Calculated properties

1. barium pernitride (C2/c): r²SCAN volume 18 A^3/atom [measured: volume = 18.37 Å³/atom (295 K, diffraction)]
2. ZnSe (P3m1), +2% biaxial strain in the (0001) plane: r²SCAN (remark: without LO-TO splitting) ω_max(Γ) 241 cm^-1 [measured: unstrained ZnSe (zinc blende, F-43m): highest zone-centre phonon = 205 cm⁻¹ (powder, 300 K, Raman scattering)]
3. AlBi3Se6 (R3m): rVV10 frequency of the lowest Γ-point optical mode (negative values denote imaginary frequencies) 18.42 cm^-1
4. AlFeHfMo (P4mm): SevenNet-0 (machine-learned potential) (remark: without LO-TO splitting) ω_max(Γ) 312 cm^-1
5. C6InLu3N12 (R3): GGA-PBEsol transverse elastic wave velocity in the polycrystal 2.443 km/s, Debye temperature from elastic constants 332.9 K
6. CrHf2N3 (Immm): r²SCAN longest center-to-vertex distance in the Cr coordination polyhedron 2.240 Å
7. Pb4Se2SnTe3 (R3m): TM hole effective mass (harmonic mean over directions) 0.169 m₀
8. Ge3Si6Sn (Imm2), biaxially strained by +1.5% in the (100) plane: r²SCAN cell parameter a 3.941 Å, b 4.026 Å, cell parameter along the c axis 28.56 Å, crystal density 3.702 g/cm^3, mean NN distance 2.426 Å, shortest Ge–neighbor distance in the first coordination shell 2.414 Å
9. zinc-blende magnesium telluride, uniaxially strained by -1.2% along [001]: mBJ theoretical band-gap energy 3.5 eV [measured: unstrained MgTe (F-43m): band gap = 3.6 eV]
10. AsCdSbSn (R3m): r²SCAN density of states N(E) averaged over approximately E_F ± 0.2 eV 0.037 states/eV per atom
11. AlAs2In3Sb2 (Pmm2), uniaxially strained by +2% along [010]: PET-OMAD-S (machine-learned potential) (remark: without LO-TO splitting) ω_max(Γ) 313 cm^-1
12. Ag3GaIn2O6 (C2/m): MACE-MPA-0 (machine-learned potential) formation energy -1.2 eV/atom